Cu2ZnSnS4 [Fmm2]; mBEEF (remark: doubtful: it includes the strain energy of another functional's geometry); enthalpy of formation -0.50 eV atom⁻¹; vs measured: Cu2ZnSnS4 (I-4): formation enthalpy = -468 kJ/mol, or -0.606 eV per atom (at 298 K, by reaction calorimetry from simple sulphides)
Mn₄FeRu₃Ni₄Al₄ [P4̄3m, No. 215], with the lattice vectors of Mn₄FeRu₃Ni₄Ga₄; PBEsol; DOS within ~0.4 eV of E_F 0.712 states/eV per atom; DOS spin polarization near E_F 53.97 %; largest single-site spin moment (m_max) 2.972 Bohr magnetons
magnesium cadmium telluride MgCd₂Te₃ [C2, No. 5]; PBEsol; V/N 30.0 Å³ per atom
BaMgZnGa2 [I-4m2]; PBEsol; DOS within ~0.4 eV of E_F 0.486 states/eV per atom
tantalum gallium germanide Ta₂GaGe [P6₃/mmc, No. 194]; r²SCAN; DOS within ~0.2 eV of E_F 0.544 states/eV per atom
Ca4Bi2O [I4/mmm], +4.5% biaxial strain in the (100) plane, other dimensions held; r²SCAN; harmonic mean of the directional hole effective masses 0.212 m₀; E_strained − E_unstrained 34.39 meV atom⁻¹; average in-plane normal stress (+ tensile, − compressive) 4.285 GPa
RuSi [P4/nmm]; LDA; DOS within ~0.2 eV of E_F 0.480 states/eV per atom; average Fermi velocity 3.946 10⁵ m/s
ZrS₂Br₂ [C2/m, No. 12]; r2SCAN+D3(BJ) (remark: doubtful); electron effective mass 1.85 m₀
C6H6S6 [P21/c], +2.4% uniaxial strain along [010]; rVV10; E_strained − E_unstrained 0.396 meV atom⁻¹; applied uniaxial stress (σ > 0 for tension) 0.377 GPa
C20H14N4 [P-1], at 6 GPa; HSE06+D3; V/N 7.7 Å³ per atom; vs measured: C20H14N4 (P-1) at ambient pressure: volume = 10.10 Å³/atom (150 K, diffraction)
Ta₂V₂CrRh intermetallic [P1̄, No. 2]; r²SCAN; ρ 11.66 g/cm3; mean nearest-neighbour (NN) spacing 2.632 Å; unit-cell edge length a 5.145 Å; lattice constant b 6.121 Å; lattice constant c 6.152 Å
Cd₆S₂Se₃Te [Pm, No. 6]; Stillinger-Weber (force field); V/N 27.7 Å³ per atom